DFT results

SevenNet-l3i5 (machine-learned potential) run on ordered CdS0.5Se0.25Te0.25 (P4mm) (remark: doubtful: it includes the strain energy of another functional's geometry) finished: energy of formation = -0.43 eV/atom
CHGNet 0.3.0 (machine-learned potential) run on ScPb2TaO6 (Pmm2), under biaxial strain of +2% in the (001) plane finished: volume = 14.4 Å³/atom
PBEsol run on AgCu7O4 (P2/m), under biaxial strain of +0.75% in the (010) plane finished: volume = 13.2 Å³/atom
rev-vdW-DF2 run on PbVNAs (P3m1) finished: volume = 18.8 Å³/atom
MACE-MPA-0+D3(BJ) (machine-learned potential) run on cubic LaAlO3 (Pm-3m), +2.25% biaxial strain in the (001) plane, other dimensions held finished: lowest optical phonon at the zone centre (negative if imaginary) = 100.3 cm⁻¹
SevenNet-0 (machine-learned potential) run on BiNbO4 (P-4m2) (remark: without LO-TO splitting) finished: top optical phonon = 598 cm-1; vs expt.: BiNbO4 (Pnna): highest zone-centre phonon 894 cm⁻¹ (powder, Raman scattering at room temperature)
r²SCAN run on BaTiO3 (Amm2) finished: energy of formation = -3.41 eV/atom; vs expt.: BaTiO3 (P4mm): formation enthalpy -1659.8 kJ/mol (298 K)
PBE run on Al3SbAs2 (P3m1) finished: bulk modulus = 60 GPa
PBE run on SrSnSe2 (R-3m) finished: energy of formation = -1.21 eV/atom
r²SCAN run on HfP2S6 (Fdd2), under biaxial strain of +1% in the (001) plane finished: volume = 27.9 Å³/atom
r2SCAN+SOC run on Zr2AgIn (P4mm) (remark: doubtful: it includes the strain energy of another functional's geometry) finished: energy of formation = -0.07 eV/atom
LAK run on Sn3P4 (P63/m) finished: calculated band gap = 0.00 eV
LDA run on In2Si2O7 (C2/m), +3% biaxial strain in the (100) plane, other dimensions held finished: mean electron mass = 0.34 m_e
r2SCAN+SOC run on Mo3CrN4 (P-6m2), under biaxial strain of +1.6% in the (0001) plane finished: volume = 9.7 Å³/atom
SCAN run on ordered WReSe3.5Te0.5 (Pm) (remark: doubtful: it includes the strain energy of another functional's geometry) finished: energy of formation = -0.23 eV/atom
HSE06@PBE run on ZrSn2S6 (C2/m), -2.25% biaxial strain in the (001) plane finished: calculated band gap = 1.75 eV